DFT results

At the MACE-MPA-0 (machine-learned potential) level, alpha-quartz germanium dioxide shows a mean atomic volume of 14.4 Å³/atom. When it is measured, the volume is 13.54 Å³/atom (298 K, diffraction).

According to PBEsol, a neutral native Al interstitial in La₂Ir₃CuAl₄ (space group C222) (30-atom simulation cell) has a density of electronic states g(E) within roughly 0.4 eV on either side of the Fermi level of 0.622 states/eV per atom.

At the r²SCAN level, a CrCoP(0 1 0) slab (space group Pnma) (thickness t = 3.5 Å) shows a density of electronic states g(E) within roughly 0.2 eV on either side of the Fermi level of 0.850 states/eV per atom, a degree of spin polarisation around EF of 13.49 % and a max. atomic spin moment ms of 2.988 Bohr magnetons.

At the r²SCAN level, an InGa₂AlP₄(11-20) slab (space group P3m1) (thickness t = 5.9 Å) shows an E_vac − E_VBM of 5.86 eV.

At the LDA level, a (001) film of Mg4In5Ga (about 14 Å thick (on the ordered crystal's own axes), with Hg for the outermost In) shows an electron work function of 4.13 eV.

At the HSE06 level, the (11-20) surface of NaGeBiTe3 (space group P3m1) (10.8 Å film) shows a calculated VBM–CBM gap of 1.21 eV.

At the TM level, LaIr₂SnSb (space group P4/nmm) shows a density of electronic states g(E) within roughly 0.2 eV on either side of the Fermi level of 0.604 states/eV per atom.

According to r²SCAN, Ga substituting for Si in MgCu2SiS4 (space group I-42m) (1 in 4) has an a of 5.390 Å, a lattice constant c of 10.35 Å, an average distance from the impurity site to the 4 nearest atoms of 2.272 Å and a volumetric strain based on volume per atom of 1.125 %.